r2SCAN gives MnNi2Al3 in No. 164 a volume of 12.6 Å³ per atom.
r2SCAN+rVV10 predicts that CaLa3C in No. 166 has a volume of 32.2 Å³ per atom.
r2SCAN0 predicts that Cs2ZrO3 in Cmcm has a volume of 21.5 Å³ per atom.
r2SCAN+rVV10 gives RbBiSe2 in R-3m a volume of 31.6 Å³ per atom.
r2SCAN+rVV10 gives CsSnBrCl2 in P4/mbm a volume of 34.5 Å³ per atom.
r2SCAN gives NiAs-type RhBi a volume of 21.1 Å³ per atom. Measurements on it find a volume of 20.55 Å³/atom (diffraction).
r2SCAN predicts that MgBeO2 in No. 122 has a volume of 9.0 Å³ per atom.
r2SCAN predicts that Sr3Ca2Al6 in No. 187 has a volume of 27.4 Å³ per atom.
PBE predicts that antimony sesquioxide (Sb2O3) in No. 31 has a volume of 20.9 Å³ per atom. Experimentally, Sb2O3 (Fd-3m) has a volume of 17.34 Å³/atom (diffraction).
r2SCAN gives barium chlorate (Ba(ClO3)2) in No. 43 a volume of 17.0 Å³ per atom.
HSE06 predicts that Li6Mg3Si2 in Pmm2 has a volume of 18.1 Å³ per atom.
r2SCAN gives Sr2Ni2O5 in No. 55 a volume of 12.1 Å³ per atom.